First-principles data

Nb4W3 in Cm, (010) surface, 8.0 Å film
functional: hybrid DFT (HSE06)
calculated band gap: 0.00 eV

tetragonal ZrTiPd in P4/mmm, tetragonal, (110) surface, 9.0 Å film
functional: rev-vdW-DF2
calculated band gap: 0.00 eV

monoclinic ordered AlP0.25As0.25Sb0.5 in Cm, monoclinic, (010) surface, 4.1 Å film
functional: HSEsol
calculated band gap: 2.32 eV

tetragonal Cs2TeCl4Br2 in I4/mmm, tetragonal, (100) surface, 11.3 Å film
functional: HISS
calculated band gap: 3.49 eV

orthorhombic Ta6RhPt5 in Immm, orthorhombic, (001) surface, 5.9 Å film
functional: HISS
calculated band gap: 0.00 eV

rhombohedral silicon carbide (SiC) in R3m, rhombohedral, nanosheet, 3 layers
functional: HISS
calculated band gap: 2.75 eV
lab value: bulk SiC (4H, P63mc): band gap 3.26 eV (below 5 K)

orthorhombic In6P4SbAs in C222, orthorhombic
functional: DFT (r2SCAN)
calculated band gap: 0.47 eV

SnGe6Si in I-4
functional: vdW-DF3-opt1
calculated band gap: 0.00 eV

orthorhombic Ba3Pd2Ga2 in Immm, orthorhombic, (100) surface, 6.5 Å film
functional: DFT (r2SCAN)
calculated band gap: 0.00 eV

MoNiAu2 in P4mm
functional: hybrid DFT (HSE06)
calculated band gap: 0.00 eV

rhombohedral IrCu3 in R-3m, rhombohedral, (11-20) surface, 5.2 Å film
functional: hybrid DFT (HSE06)
calculated band gap: 0.00 eV

rhombohedral ordered In0.2Ga0.8P in R3m, rhombohedral
functional: HISS
calculated band gap: 2.31 eV

hexagonal KCuTe in P63/mmc, hexagonal, (11-20) surface, 6.6 Å film
functional: hybrid DFT (HSE06)
calculated band gap: 2.60 eV

tetragonal RbMgAgTe2 in I-4m2, tetragonal, (100) surface, 9.0 Å film
functional: hybrid DFT (HSE06)
remark: doubtful: the cells may differ in a second way, such as a distortion that only some of them made, so their differences needn't come from the stated change
calculated band gap: 2.17 eV

monoclinic FePd2Ni6 in C2/m, monoclinic, (010) surface, 7.1 Å film
functional: HSE03
calculated band gap: 0.00 eV

Sc6Te3SeS2 in C2/m, (010) surface, 5.8 Å film
functional: v2-sregTM
calculated band gap: 0.00 eV

PdAgSn2 in P-3m1, (11-20) surface, 10.4 Å film
functional: HSE03
calculated band gap: 0.00 eV

tetragonal LaPdGeP in P4/nmm, tetragonal
functional: HSE12s
calculated band gap: 0.00 eV

triclinic As2OS2 in P1, triclinic, nanosheet, 1 layer
functional: DFT (LDA)
calculated band gap: 1.76 eV

orthorhombic Ni3Cu in Imm2, orthorhombic, (100) surface, 4.9 Å film
functional: DFT (PBEsol)
calculated band gap: 0.00 eV

orthorhombic Nb2ZrCr in Cmmm, orthorhombic
functional: hybrid DFT (HSE06)
calculated band gap: 0.00 eV

TaCo4Al3 in I4/mmm
functional: DFT (r2SCAN)
calculated band gap: 0.00 eV

hexagonal manganese monogermanide (MnGe) in P6/mmm, hexagonal
functional: hybrid DFT (HSE06)
calculated band gap: 0.00 eV
lab value: MnGe (P213): band gap 0 eV (a metal, no gap)

orthorhombic ordered Cs0.5Rb0.5AuO in Immm, orthorhombic
functional: hybrid DFT (HSE06)
calculated band gap: 2.61 eV

monoclinic ordered InTa0.5Nb0.5O4 in P2, monoclinic
functional: MS2
calculated band gap: 3.69 eV

orthorhombic PtAu in Cmmm, orthorhombic, (100) surface, 8.3 Å film
functional: DFT (PBEsol)
calculated band gap: 0.00 eV
lab value: bulk Au0.5Pt0.5 (alloy): band gap 0 eV (metallic, no gap)

RuPtNi2Al2, (110) film, about 8 Å thick, with Cu for the outermost Al
functional: hybrid DFT (HSE06)
calculated band gap: 0.00 eV

hexagonal PtAu3 in P-6m2, hexagonal, (11-20) surface, 8.4 Å film
functional: DFT (PBEsol)
calculated band gap: 0.00 eV

trigonal Eu2O2S in P-3m1, trigonal, (10-11) surface, 11.9 Å film
functional: HISS
remark: doubtful
calculated band gap: 1.13 eV

monoclinic CsAlSe2 in C2/c, monoclinic, (001) surface, 22.2 Å film
functional: hybrid DFT (HSE06)
calculated band gap: 3.55 eV

trigonal BaRhTeO6 in P312, trigonal, (11-20) surface, 5.2 Å film
functional: hybrid DFT (HSE06)
calculated band gap: 2.01 eV

cubic Rb2AgNiF6 in Fm-3m, cubic, (110) surface, 8.9 Å film
functional: DFT (PBEsol)
calculated band gap: 0.00 eV